Computed values

At the EAM (force field) level, the Fe-Co-Pt compound Fe3Co10Pt (space group P3m1) (remark: without LO-TO splitting) shows a maximum zone-center phonon frequency (no LO-TO splitting) of 311 1/cm. According to rigid-ion Morse (force field), Mg2GeSiO6 (space group R3) (remark: without LO-TO splitting) has a maximum zone-center phonon frequency (no LO-TO splitting) of 892 1/cm. At the PBEsol+D3(BJ) level, elpasolite Cs2LiLaCl6 (at 4 GPa) (remark: without LO-TO splitting) shows a maximum zone-center phonon frequency (no LO-TO splitting) of 390 1/cm. According to PBEsol, delafossite ScCuO2 (space group R-3m) (+2.4% uniaxial strain along [0001], other dimensions held) (remark: without LO-TO splitting) has a maximum zone-center phonon frequency (no LO-TO splitting) of 651 1/cm. At the SevenNet-0 (machine-learned potential) level, CdAl2Se2Te2 (space group C2) (remark: without LO-TO splitting) shows a maximum zone-center phonon frequency (no LO-TO splitting) of 341 1/cm. At the PBEsol level, rocksalt NbC (space group Fm-3m) (ε_biax = +2.4% in the (001) plane) (remark: without LO-TO splitting) shows a maximum zone-center phonon frequency (no LO-TO splitting) of 565 1/cm. Experimentally, unstrained NbC (Fm-3m) has a zone-centre TO phonon of 17 THz (zone-centre optical mode, TO and LO not distinguished). At the r2SCAN level, dhcp Al (ε_biax = +3% in the (0001) plane) (remark: without LO-TO splitting) shows a maximum zone-center phonon frequency (no LO-TO splitting) of 355 1/cm. According to optB88-vdW, indium gallium sulfide (InGaS2) (space group P-6m2) (ε_biax = +4.5% in the (0001) plane) (remark: without LO-TO splitting) has a maximum zone-center phonon frequency (no LO-TO splitting) of 277 1/cm. At the SevenNet-0 (machine-learned potential) level, W2MoGe3Si3 (space group Cm) (remark: without LO-TO splitting) shows a maximum zone-center phonon frequency (no LO-TO splitting) of 300 1/cm. At the PBE level, wurtzite BAs (space group P6_3mc) (remark: without LO-TO splitting) shows a maximum zone-center phonon frequency (no LO-TO splitting) of 683 1/cm. Measurements on BAs (zinc blende, F-43m) find a highest zone-centre phonon of 697.7 cm⁻¹ (single crystal, Raman spectroscopy). At the MACE-MPA-0 (machine-learned potential) level, zirconium tantalum tungsten carbide (ZrTa3WC5) (space group Cm) (remark: without LO-TO splitting) shows a maximum zone-center phonon frequency (no LO-TO splitting) of 661 1/cm. At the PBE+D3(BJ) level, AsSbSTe2 (space group R3m) (remark: without LO-TO splitting) shows a maximum zone-center phonon frequency (no LO-TO splitting) of 214 1/cm. According to PET-OMat-S (machine-learned potential), Ag2CuClBr2 (space group P3m1) (remark: without LO-TO splitting) has a maximum zone-center phonon frequency (no LO-TO splitting) of 169 1/cm. According to SevenNet-l3i5+D3(BJ) (machine-learned potential), HfZr2Se6 (space group C2/m) (remark: without LO-TO splitting) has a maximum zone-center phonon frequency (no LO-TO splitting) of 256 1/cm. According to LDA, strontium cadmium oxide (SrCdO2) (space group R-3m) (remark: without LO-TO splitting) has a maximum zone-center phonon frequency (no LO-TO splitting) of 443 1/cm. According to PET-MAD-S 1.6 (machine-learned potential), KWN2F (space group P4/mmm) (remark: without LO-TO splitting) has a maximum zone-center phonon frequency (no LO-TO splitting) of 510 1/cm.